Compound & Symmetry & System & measured & Theory & Remark & Result \\
\hline
TaSi3C2Ge2 & P3m1 & at 6 GPa & - & GFN1-xTB (tight binding) & - & DOS within ~0.2 eV of EF 0.530 states/eV per atom \\
SSeW & - & 2D sheet, strained -0.75% along both in-plane axes & - & GGA-PBE & doubtful & VBM depth below vacuum 5.74 eV \\
L12 Rh3Ta & - & - & - & WC & - & DOS within ~0.2 eV of EF 0.530 states/eV per atom; mean magnitude of the group velocity on the Fermi surface 5.321 10⁵ m/s \\
L12 MnPt3 & - & ferromagnetic order & MnPt3 (Cu3Au type, Pm-3m): saturation moment per atom = 1.01 μB (0 K, ordered state) & revPBE & - & net spin moment 1.08 μB/atom \\
cubic Ni3S4 & Fd-3m & biaxially strained by -2.4% in the (001) plane, cell otherwise fixed & - & WC & - & DOS within ~0.4 eV of EF 0.540 states/eV per atom \\
orthorhombic O5WZr & Pmm2 & 20 GPa & - & PET-MAD-S 1.6 (machine-learned potential) & - & V/N 11.7 Å³/atom \\
hexagonal LiPt2Sn & P63/mmc & - & - & GGA-PBE & doubtful & DOS within ~0.2 eV of EF 0.400 states/eV per atom \\
trigonal ordered Hg0.5Zn0.5O & P3m1 & - & - & SevenNet-l3i5 (machine-learned potential) & - & wavenumber of the lowest-lying optical phonon at the Brillouin zone centre (negative if imaginary) 39.77 cm-1 \\
tetragonal CdLa2Pd2 & P4/mbm & - & - & GGA-PBEsol & - & formation energy -0.73 eV per atom \\
triclinic GeLaO7SiY & P1 & (010) plane strained biaxially by +3.6% & - & GGA-PBEsol & - & longest La–X distance (X = first-shell neighbor) 2.567 Å; out-of-plane strain ε⊥ for the (010) orientation -3.460 % \\
cubic ordered Mg0.75Cd0.25O & Pm-3m & (001) plane strained biaxially by -1% & - & GGA-PBEsol & - & static dielectric constant ε0 18.0 \\
hexagonal close-packed Li & - & uniaxial ε_[11-20] = +2%, ε⊥ = 0 & - & PET-MAD-S 1.6 (machine-learned potential) & - & ΔE vs. the undeformed cell 0.621 meV/atom; stress along the uniaxial loading direction (positive for tension) 0.437 GPa \\
Ag4GeSiSb4 & Amm2 & - & - & GGA-PBEsol & doubtful & cell parameter a 12.75 Å \\
cubic CdCl8Li6 & Fm-3m & - & - & DFT-LDA & doubtful & harmonic mean of the directional hole effective masses 1.238 m_0 \\
ScTiN2 & P4/mmm & - & - & SevenNet-0 (machine-learned potential) & - & formation energy -1.87 eV per atom \\
orthorhombic In3PSb2 & Imm2 & uniaxial strain ε = -0.75% along [100] & - & revPBE+D3 & - & V/N 32.3 Å³/atom \\
In3Al2P5 & R3m & - & In3Al2P5 (alloy, P63mc): band gap = 2.23 eV (nanostructure, 300 K, photoluminescence) & GGA-PBE & - & calculated direct gap Eg,dir 1.179 eV \\
HgZn3Se2Te2 & Pmm2 & +1.5% uniaxial strain along [100], other dimensions held & - & PBE0@PBE & - & calculated bandgap 1.92 eV \\
orthorhombic ScVZr2 & Pmm2 & - & - & r²SCAN & - & net spin moment 0.42 μB/atom \\
trigonal CdMgS4Zn2 & P3m1 & - & - & SevenNet-l3i5 (machine-learned potential) & - & formation energy -0.90 eV per atom \\
rhombohedral Sb2Se2Te & R3m & biaxially strained by +2% in the (0001) plane, cell otherwise fixed & - & HSE06@PBE & - & calculated bandgap 0.28 eV \\
Ge2SiC & Cm & - & - & GGA-PBE & - & V/N 17.1 Å³/atom \\
trigonal BInN2 & P3m1 & keeping the GaBN2 lattice & - & r²SCAN & - & calculated bandgap 1.97 eV \\
orthorhombic ordered AlAs0.75Sb0.25 & Pmm2 & - & - & PET-MAD-S 1.6 (machine-learned potential) & - & formation energy -0.50 eV per atom \\